Calculated properties

strontium arsenide (Sr₃As₂) (space group Immm), (010) surface plane, 11.9 Å thick film
functional: DFT-HSE06
computed smallest direct gap: 0.789 eV

cubic CaZrF₆, (110) surface plane, 12.0 Å thick film
functional: DFT-HSE06
computed smallest direct gap: 7.970 eV

Li-Ta-Co-Al compound LiTaCoAl (space group F4̄3m)
functional: DFT-r2SCAN
computed smallest direct gap: 1.496 eV

beryllium cadmium tin arsenide (BeCdSn₂As₄) (space group I4̄), (100) surface plane, 11.6 Å thick film
functional: DFT-HSE06
computed smallest direct gap: 1.209 eV

ordered Cd₀.₆Zn₀.₄Te (space group Cm)
functional: DFT-HSE06
computed smallest direct gap: 1.670 eV
measured: Cd0.6Zn0.4Te (alloy, F-43m): band gap = 1.84 eV (film, 4.5 K, exciton photoluminescence plus binding energy)

Sr₂AlGeP (space group P2₁/m)
functional: DFT-PBEsol
computed smallest direct gap: 0.469 eV

KNaZnO2 (space group C2/c), (001) surface, 6.7 Å film
functional: DFT-r2SCAN
computed smallest direct gap: 2.110 eV

Rb₂Cd₂SSe₂ (space group C2/m)
functional: DFT-HSE06
computed smallest direct gap: 2.224 eV

cesium scandium sulfide (CsScS₂) (space group R3m), (112̄0) surface plane, 9.6 Å thick film
functional: DFT-HSE06
computed smallest direct gap: 2.875 eV

Mg2ZnTe3 (space group Cc), (010) surface, 13.4 Å film
functional: MVS
computed smallest direct gap: 3.448 eV

TeAsCl (space group P3m1), ultrathin sheet, 2 monolayers
functional: HISS
computed smallest direct gap: 1.128 eV
hole mass (harmonic mean over directions): 0.778 m_e

ordered In₀.₅Ga₀.₅N, (100) slab, approximately 8 Å in thickness, {11-20}-oriented in the parent hexagonal frame, scandium in place of the outermost indium
functional: HISS
computed smallest direct gap: 2.967 eV